DFT results

At the TM level, Fe5 La3 O12 in Ia-3d shows a largest spin moment on one atom of 3.716 μB.

According to HSE06, a lead-for-molybdenum substitution (Pb_Mo) in Mo3 O8 Zn2 in P6_3mc (substitution level 1/6) (remark: doubtful: this method may have relaxed the cell to another structure than the given one) has a computed widest gap near the Fermi level of 0.745 eV and a computed gap between filled and empty levels of 0.745 eV. Measurements on undoped Mo3 O8 Zn2 (P63mc) find a band gap of 1.55 eV (single crystal, photoelectrochemical photocurrent spectrum).

At the PBEsol level, a neutral nitrogen vacancy (V_N) (site 3 of 5) in Al2 Ga4 N5 P1 in Cm (36-atom host supercell, chemical potentials taken from the elemental phases) shows a formation energy of 3.89 eV.

According to HSE06, the (010) Cd1 Hg4 Te5 surface in Imm2 (11.5 Å thick film) has an ionization potential of 5.36 eV.